Calculated properties

Experimentally, PdSn2 (I41/acd) has a volume of 21.37 Å³/atom (diffraction). Within r2SCAN, cubic PdSn2 [Fm-3m, cubic] is found to have a volume per atom of 22.9 A^3/atom.
A (100) film of Fe10Si (about 10 Å thick, with Ni for the outermost Fe) was studied in PBEsol, where its workfunction equals 4.53 eV.
Within r2SCAN, As substituting for Si (site 4 of 5) in W4GeSi7 [P4mm] (1 in 28) is found to have a cell parameter a of 4.571 Å, a c lattice constant of 7.858 Å, an average bond length at the dopant site (10 nearest neighbors) of 2.672 Å and a ΔV_atom/V_atom of 0.476 %.
La-site Ca (CaLa) in orthorhombic LaY2AlO6 [Pmn2_1, orthorhombic] (on 1 of 4 sublattice sites) was studied in PET-OMat-S (machine-learned potential), where its substitution energy equals 2.19 eV.
Within HSE06, Te-site As (AsTe) (site 2 of 2) in rhombohedral BaSrTe2 [R3m, rhombohedral] (on 1 of 14 sublattice sites) is found to have a calculated largest energy gap near the Fermi level of 1.464 eV, a calculated highest occupied to lowest unoccupied eigenvalue gap of 0.853 eV and a total magnetization of the cell of 1 μ_B.
Within SevenNet-l3i5 (machine-learned potential), the (010) surface of K2PdF3Br [Amm2] (14.8 Å film) is found to have a specific surface energy of 0.31 J/m².
The (001) surface plane of cubic CsBH4 [F-43m, cubic] (thickness t = 7.2 Å) was studied in HSE06 (remark: doubtful), where its calculated energy band gap equals 6.61 eV.
orthorhombic Sc2AgAuSn2S8 [Imm2, orthorhombic] was studied in SOGGA11, where its volume per atom equals 23.0 A^3/atom.
Within PBEsol, monoclinic Pd4BiP [Cm, monoclinic] (remark: doubtful: the cell and its end members may not have kept one structure) is found to have an enthalpy of mixing ΔH_mix from the Cmc21 end members Pd2P and Pd2Bi of 14.51 meV per atom.
The neutral Mn vacancy (VMn) (site 3 of 3) in rhombohedral BaMnO3 [R3m, rhombohedral] (supercell size: 30 atoms) was studied in optB88-vdW, where its total magnetization of the cell equals 5 μ_B and its maximum local spin moment equals 2.471 μ_B.
Within HSE06, Rh-site Ag (Ag_{Rh}) in tetragonal V3RhAu [I4mm, tetragonal] (on 1 of 5 sublattice sites) is found to have a near-Fermi-level density of states (DOS, window half-width ≈ 0.4 eV) of 0.516 states/eV per atom.
Within PBEsol, the (100) surface plane of tetragonal BaZrIr [P4/nmm, tetragonal] (thickness t = 11.7 Å) is found to have a calculated energy band gap of 0.00 eV.
cubic Ba2UCoO6 [Fm-3m, cubic] was studied in PBEsol+U, where its maximum local spin moment equals 2.627 μ_B.
Within PBEsol, orthorhombic TlGaO2 [Ima2, orthorhombic] (remark: without LO-TO splitting) is found to have a highest-frequency Γ mode without LO–TO splitting of 744 cm^-1.
Within r2SCAN+SOC, Y-site La (LaY) in cubic YZrZn2 [Fm-3m, cubic] (on 1 of 8 sublattice sites) is found to have a substitution energy of 0.68 eV.
Within LAK, NbMoCr2N2 [P4mm] is found to have a near-Fermi-level density of states (DOS, window half-width ≈ 0.4 eV) of 0.407 states/eV per atom.
Within r2SCAN, Li2CaGe [Fm-3m] is found to have a cell parameter a of 6.589 Å, a volumetric mass density of 2.939 g/cm3, an average nearest-neighbor distance of 2.853 Å and a separation of the closest pair of atoms of 2.853 Å.
When NpSb (Fm-3m) is measured, the ordered moment is 2.5 μB (polycrystal, for Np). Within PBEsol, rock-salt NpSb is found to have a near-Fermi-level density of states (DOS, window half-width ≈ 0.4 eV) of 3.517 states/eV per atom, a degree of spin polarisation around EF of 94.79 % and a maximum local spin moment of 3.603 μ_B.
In-site Al (AlIn) in cubic Ti3InN [Pm-3m, cubic] (on 1 of 8 sublattice sites) was studied in PBEsol, where its substitution energy equals -0.30 eV.
Within SCAN+rVV10, the (110) surface plane of orthorhombic Rb3TaSe2Po2 [Fmm2, orthorhombic] (thickness t = 12.7 Å) is found to have an ionization energy of 5.00 eV.
The (10-10) surface of ScTiIr [P-62m] (9.4 Å film) was studied in PBEsol, where its specific surface energy equals 2.19 J/m².
Within LDA, the (11-20) surface plane of trigonal NiBiTe [P3m1, trigonal] (thickness t = 12.0 Å) is found to have a calculated energy band gap of 0.00 eV.
Within r2SCAN+D3(BJ), Te-site As (AsTe) in trigonal Nb2CSTe [P3m1, trigonal] (on 1 of 7 sublattice sites) is found to have a cell parameter a of 3.324 Å, a c lattice constant of 9.102 Å, an average bond length at the dopant site (3 nearest neighbors) of 2.678 Å and a ΔV_atom/V_atom of -0.426 %.
A 2D slab of trigonal SbSe2 [P-3m1, trigonal] (5 ML) was studied in rVV10, where its workfunction equals 5.61 eV.
The (100) surface of Al5P2Sb3 [I-4m2] (4.2 Å film) was studied in HSE12s, where its calculated energy band gap equals 1.77 eV.
Within r2SCAN, the (001) surface of KInGe2O6 [C2/c] (10.9 Å film) is found to have an EA of 4.18 eV.
Zn-site Sb (SbZn) in cubic Hg3ZnS4 [P-43m, cubic] (on 1 of 4 sublattice sites) was studied in r2SCAN, where its cell parameter a equals 5.861 Å, its average bond length at the dopant site (4 nearest neighbors) equals 2.663 Å and its ΔV_atom/V_atom equals 3.888 %.
Within MACE-MPA-0 (machine-learned potential), monoclinic Al5GaPAs2Sb3 [Cm, monoclinic] is found to have a GH of 29.51 GPa, an E_VRH of 76.37 GPa, a highest zone-center phonon frequency of the computed cell of 390.3 cm^-1, an enthalpy of mixing ΔH_mix from the Cm end members Ga6PAs2Sb3 and Al6PAs2Sb3 of 6.124 meV per atom, a Poisson's ratio (Voigt–Reuss–Hill average) of 0.294 and a HV (empirical estimate) of 4.456 GPa.
Zn-site Li (LiZn) in rhombohedral Ca2Rh3Zn [R-3m, rhombohedral] (on 1 of 4 sublattice sites) was studied in r2SCAN+SOC, where its near-Fermi-level density of states (DOS, window half-width ≈ 0.4 eV) equals 0.815 states/eV per atom.
Within MACE-MPA-0 (machine-learned potential), the (311) surface of diamond cubic Si [Fd-3m] (16.4 Å film, hydrogen-capped) is found to have a surface energy γ relative to the bulk crystal and gas-phase H2 of 0.332 J/m².
Se-site I (ISe) (next to 1 Nb and 2 Zr) in a sheet of Zr2NbSe6 (on 1 of 18 sublattice sites) was studied in MS0 (remark: doubtful), where its workfunction equals 4.95 eV.
I-site Ge (GeI) in orthorhombic KIO2F2 [Pca2_1, orthorhombic] (on 1 of 4 sublattice sites) was studied in r2SCAN, where its cell parameter a equals 8.612 Å, its unit-cell parameter b equals 5.676 Å, its c lattice constant equals 8.406 Å, its average bond length at the dopant site (4 nearest neighbors) equals 1.738 Å and its ΔV_atom/V_atom equals -2.211 %.